Cd₃In₂S₆ (R3) | r2SCAN+rVV10 | incompressibility 37 GPa
skutterudite rhodium triphosphide | DFT (r2SCAN) | incompressibility 162 GPa
Ta₂Nb₃Mo₂ (R3̄m) | DFT (r2SCAN) | incompressibility 207 GPa
Y₄N₃ (R3̄m) | DFT (r2SCAN) | incompressibility 114 GPa
Sc₂PtGe (P2₁/m) | DFT (r2SCAN) | incompressibility 112 GPa
SrZn₂O₃ (Cmc2₁) | DFT (PBEsol) | incompressibility 111 GPa
Li2MgSi (P-43m) | DFT (r2SCAN) | incompressibility 47 GPa
Na6GaNb3Si6O24 (P1) | DFT (r2SCAN) | incompressibility 109 GPa
α-PbO2-type titanium(IV) oxide | DFT (r2SCAN) | incompressibility 229 GPa; vs observed: bulk modulus 258 GPa (powder)
Zr₄Ta₂C₅ (C2/m) | DFT (r2SCAN) | incompressibility 221 GPa
defect chalcopyrite cadmium aluminum selenide (I4̄) | DFT (r2SCAN) | incompressibility 39 GPa; vs observed: bulk modulus 52.1 GPa (tetragonal, chalcopyrite type, Birch-Murnaghan fit)
CaAcZn2 (Fm-3m) | DFT (PBEsol) | incompressibility 44 GPa
ReSi (P213) | DFT (r2SCAN) | incompressibility 266 GPa
Ti₅CN₄ (R3̄m) | DFT (r2SCAN) | incompressibility 289 GPa
SrPt2 (Fd-3m) | r2SCAN+rVV10 | incompressibility 138 GPa
NbPd₇ (C2/m) | DFT (r2SCAN) | incompressibility 197 GPa